DFT-r2SCAN gives alpha-WSi₂ a lattice constant a of 3.213 Å and a lattice constant c of 7.807 Å. As measured, it has a = 3.211, c = 7.868 Å (C11). r²SCAN+rVV10 predicts that Y5Si3 (P63/mcm) has a formation energy of -0.80 eV/atom. AM05 gives Eu (Im3̄m) a longitudinal speed of sound of 2.11 km/s, a transverse speed of sound of 1.24 km/s and a Debye temperature of 113 K. When Eu (bcc, Im-3m) is measured, the Debye temperature is 127 K. HSEsol predicts that cubic CrN (remark: without LO-TO splitting) has a highest zone-center phonon frequency of 433 cm-1. Measurements on CrN (Fm-3m) find a highest zone-centre phonon of 403 cm⁻¹ (film, 300 K, far-infrared ellipsometry). MS2 gives YB₄ (P4/mbm) a volume of 10.0 Å³/atom. Experimentally, it has a volume of 10.16 Å³/atom (diffraction). rev-vdW-DF2 predicts that Cr₇C₃ (Pnma) has a net magnetic moment of 0.00 μB/atom. DFT-PBE predicts that SrGa₂O₄ (P2₁/c) has a formation energy of -2.22 eV/atom. MS2 predicts that Co3O4 (Fd-3m) has a bulk modulus of 226 GPa. In the lab, it shows a bulk modulus of 190 GPa. PET-OMATPES (a learned potential that was trained on r²SCAN), at its own relaxed structure and not DFT's predicts that Cu₂MnAl Heusler alloy has a formation energy of -0.27 eV/atom. revPBE+D3 gives pyrite-type RhSe2 (Pa-3) a spin moment of Rh of 0.00 μB. DFT-HSE06 gives ZnAs₂ (P2₁/c) (on the r2SCAN structure) a theoretical least direct gap of 0.92 eV. Measurements on ZnAs2 (P21/c) find a band gap of 1.05 eV (a direct gap, at an unstated temperature, from exciton absorption spectra). G0W0 from HSE06 predicts that Zn₂Mo₃O₈ (P6₃mc) (on the r2SCAN+U structure) has a theoretical band gap of 3.31 eV. Measurements on it find a band gap of 1.75 eV (polar hexagonal A2Mo3O8 (kamiokite type), single crystal, optical transmittance). RPBE predicts that CdCl2-type NiCl₂ (R3̄m) (remark: it relaxed far from the starting structure) has a static dielectric constant of 5.6. DFT-r2SCAN predicts that wurtz-stannite AgCd₂GaS₄ has a lattice constant c of 6.633 Å. In the lab, it shows a = 8.139, b = 6.939, c = 6.601 Å (293 K, diffraction, on the paper's own axes). AM05 gives Cu₂NiSn (Fm3̄m) a formation energy of 0.00 eV/atom. As measured, Cu2NiSn (alloy, Fm-3m) has a formation enthalpy of -56.39 kJ/mol (298 K, tin solution drop calorimetry). BLYP predicts that tetragonal BaO2 (I4/mmm) has a theoretical band gap of 2.57 eV. r²SCAN+rVV10, corrected for spin-orbit coupling gives rock-salt RbI (Fm-3m) a formation energy of -1.70 eV/atom. Experimentally, it has a formation enthalpy of -334 kJ/mol (cubic, 298 K). r²SCAN+rVV10 predicts that CsCl-type CsAu (Pm3̄m) has a cohesive energy of 2.61 eV per atom. BEEF-vdW predicts that K₂CuIn₃Se₆ (C2/c) has a volume of 31.2 Å³/atom. Measurements on K2CuIn3Se6 (C2/c) find a volume of 28.88 Å³/atom (293 K, diffraction). RPA gives CrF₂ (P2₁/c) (on the r2SCAN+U structure) a cohesive energy of 4.29 eV per atom. Experiment gives it a cohesive energy of 4.75 eV per atom (heats of formation). BLYP predicts that ScNi (Pm3̄m) has a lattice constant a of 3.201 Å. When it is measured, a = 3.171 Å (CsCl type). HSEsol predicts that bcc Rb has a volume of 90.2 Å³/atom. Measurements on Rb (Im-3m) find a volume of 88.23 Å³/atom (77 K, diffraction). vdW-DF2 gives orthorhombic LiInS₂ a formation energy of -1.08 eV/atom. DFT-PBEsol predicts that CaC2 (I4/mmm) has a lattice constant a of 3.819 Å and a lattice constant c of 6.335 Å. Experiment gives CaC2 (I4/mmm) a = 3.886, c = 6.401 Å (powder, diffraction). AM05 gives antifluorite Mg2Ge (Fm-3m) a volume of 21.5 Å³/atom. LC-ωPBE gives Gd2O3 (Ia-3) (on the r2SCAN structure) a theoretical band gap of 10.32 eV. Experiment gives it a band gap of 5.4 eV (at an unstated temperature). DFT-PBEsol predicts that CdIn2S4 (Fd-3m) has a volume of 22.8 Å³/atom. Measurements on it find a volume of 22.48 Å³/atom (diffraction). HSEsol predicts that orthorhombic PdS₂ has a formation energy of -0.43 eV/atom. In experiments on it, the formation enthalpy is -78 kJ/mol, or -0.27 eV per atom (give or take 0.044, at 298 K). BEEF-vdW predicts that Cr₃B₄ (Immm) has a lattice constant a of 2.941 Å, a lattice constant b of 2.922 Å and a lattice constant c of 13.031 Å. Experimentally, Cr3B4 (Immm) has a = 2.952, b = 2.986, c = 13.02 Å (diffraction, on the paper's own axes). DFT-HSE06 gives tetragonal MoSi₂ a formation energy of -0.55 eV/atom. As measured, it has a formation enthalpy of -130 kJ/mol. PBE0 gives α-NiS (P6₃/mmc) (remark: in its own antiferromagnetic order) a net magnetic moment of 0.00 μB/atom. OFR2 gives iridarsenite (IrAs₂) a volume of 17.5 Å³/atom. When IrAs2 (P21/c) is measured, the volume is 17.34 Å³/atom (diffraction).